First-principles data

compound & symmetry & system & method & remark & result & experimental value \\
\hline
MgSbSeSI & C2/m & - & PET-OMat-S (machine-learned potential) & - & S-wave velocity of the polycrystalline material 1.965 km/s; Debye temperature derived from elastic moduli 215.5 K & - \\
MgPt2Al & P4/mmm, #123 & - & LDA & - & N(E) within ~0.2 eV of E_F 0.274 states/eV per atom; average v_F 7.261 10⁵ m/s & - \\
TeSe2 & C2, #5 & - & rVV10 & doubtful: it relaxed to a cell whose proportions differ from the given one's by over 8%; without LO-TO splitting & top zone-centre optical mode 167 cm⁻¹ & - \\
MgS & P42/mnm, #136 & - & optB88-vdW & without LO-TO splitting & top zone-centre optical mode 368 cm⁻¹ & MgS (Fm-3m): highest zone-centre phonon 240 cm⁻¹ (infrared spectroscopy) \\
omega-Ti & - & +1.5% uniaxial strain along [0001] & HSE06 & without LO-TO splitting & top zone-centre optical mode 245 cm⁻¹ & - \\
Cd2GeTe4 & I-4 & - & HSEsol & - & calculated min. direct gap 1.278 eV; direction-averaged hole mass m_h (harmonic mean) 0.224 m_0; Voigt–Reuss–Hill shear modulus 16.94 GPa; polycrystalline Young's modulus (Hill) 43.07 GPa; elastic modulus C11 50.16 GPa; elastic modulus C12 30.54 GPa & - \\
Li2MgTiSe4 & I-4, #82 & - & LDA & - & calculated band gap E_g 1.86 eV & - \\
CuIn & P-1, #2 & on the lattice of AuIn & HSE06 & - & calculated band gap E_g 0.00 eV & - \\
CsTlIn2Cl4 & P2/m, #10 & - & PBEsol & - & E_f -1.11 eV atom⁻¹ & - \\
MnZn2CoSe4 & P-42m, #111 & +0.75% uniaxial strain along [001] & MACE-MPA-0 (machine-learned potential) & doubtful: it relaxed to a cell whose proportions differ from the given one's by over 8% & volume 23.2 Å³/atom & - \\
RhAl3 & Pmmn, #59 & - & LDA & - & N(E) within ~0.2 eV of E_F 0.117 states/eV per atom & - \\
NbW3VC5 & P3m1 & - & r2SCAN & - & mass per unit volume 12.05 g/cc; nearest-neighbor distance averaged over all atoms 2.173 Å; lattice parameter a 2.927 Å; lattice parameter c 14.04 Å; average V-site bond length (6 nearest neighbors) 2.142 Å & - \\
SrCa2Sb2 & P-3m1, #164 & on the lattice of SrCa2As2 & N12-SX & - & calculated min. direct gap 2.221 eV & - \\
Hg2MgSSe2 & P3m1, #156 & - & PBEsol & - & volume 26.7 Å³/atom & - \\
TiSiO4 & F-43m & - & SevenNet-l3i5 (machine-learned potential) & - & Voigt–Reuss–Hill shear modulus 24.25 GPa; polycrystalline Young's modulus (Hill) 67.55 GPa; elastic modulus C11 126.2 GPa; elastic modulus C12 94.51 GPa; elastic modulus C44 32.29 GPa; ν_VRH 0.393 & - \\
Mo6SiAs & Pm-3, #200 & - & PET-MAD-S 1.6 (machine-learned potential) & - & longitudinal acoustic velocity (polycrystalline average) 6.384 km/s; S-wave velocity of the polycrystalline material 3.657 km/s; Debye temperature derived from elastic moduli 492.3 K & - \\